Calculated properties

1. K2SO3 [P-3m1]: RS-DDH calculated band gap 8.5 eV
2. V4NiPd [Cmmm], +3% biaxial strain in the (001) plane, other dimensions held: rMS-RPBEl calculated band gap 0.0 eV
3. trigonal ordered In₀.₂₅Ga₀.₇₅Te₀.₇₅S₀.₂₅ [P3m1]: HSE06+D3 calculated band gap 1.3 eV
4. MnHfN2 [P3m1]: HSE (remark: doubtful: a missing or small moment may come from starting with too little spin, or none) calculated band gap 0.0 eV
5. trigonal Nb₂TiBaO₈ [P3̄m1]: vdW-DF3-opt2 calculated band gap 3.0 eV
6. rhombohedral SnZnSSe [R3̄m]: HSE03 calculated band gap 0.0 eV
7. AlB2-type TaB₂, under biaxial strain of +1.2% in the (101̄0) plane: BEEF-vdW calculated band gap 0.0 eV [observed: unstrained TaB2 (P6/mmm): band gap = 0 eV (metallic, no gap)]
8. trigonal ordered Mg₀.₅Cd₀.₅S₀.₂₅Se₀.₇₅ [P3m1], under biaxial strain of +2% in the (112̄0) plane: HSE calculated band gap 2.1 eV
9. chalcopyrite GaAgSe₂, +1.6% uniaxial deformation along [110]: HSE calculated band gap 1.4 eV [observed: unstrained GaAgSe2 (chalcopyrite, I-42d): band gap = 1.8 eV (298 K, direct)]
10. cubic Sn₆SiO₈ [F4̄3m], strained +2.25% in shear between [110] and [001]: DD-r²SCANH+SOC calculated band gap 3.0 eV
11. monoclinic ordered Rb₀.₇₅Li₀.₂₅I₂ [Cm]: DD-RSH-CAM+SOC calculated band gap 2.2 eV
12. rhombohedral ordered Mg₀.₅Cd₀.₅O [R3m]: HSE calculated band gap 2.2 eV
13. triclinic ordered HfSe₂I₁.₅Br₀.₅ [P1]: evGW0@r²SCAN calculated band gap 2.7 eV
14. tetragonal Al₃Fe₄ [I4/mmm], uniaxially strained by +4.5% along [001], zero transverse strain: v2-sregTM calculated band gap 0.0 eV
15. orthorhombic SiH₃Br [Cmc2₁], pressure: 2 GPa: r²SCAN+D3(BJ) calculated band gap 5.0 eV
16. rhombohedral LiSbTe₂ [R3̄m]: HSE calculated band gap 1.1 eV
17. InGaPSb [P2221], on the lattice of InGaPAs: HSE calculated band gap 0.8 eV
18. MgZn2In2Se6 [P1], -1% biaxial strain in the (100) plane: r²SCAN calculated band gap 1.4 eV
19. AlSiP [R3m], +1.5% biaxial strain in the (11-20) plane: LDA calculated band gap 0.8 eV
20. orthorhombic VWSiGe [Pmm2]: HSE calculated band gap 0.0 eV
21. cubic AuCs₂I [Fm3̄m]: SCAN+rVV10 calculated band gap 3.4 eV
22. Mo2NbSi2 [P4/mbm]: LDA calculated band gap 0.0 eV
23. trigonal HgCdBeSe₃ [P3m1]: WC calculated band gap 0.2 eV
24. tetragonal SnZnP₂ [P4̄m2], under biaxial strain of +2% in the (001) plane: PBEsol+SOC calculated band gap 0.4 eV [observed: unstrained SnZnP2 (I-42d): band gap = 1.69 eV (295 K, band-to-band photoluminescence)]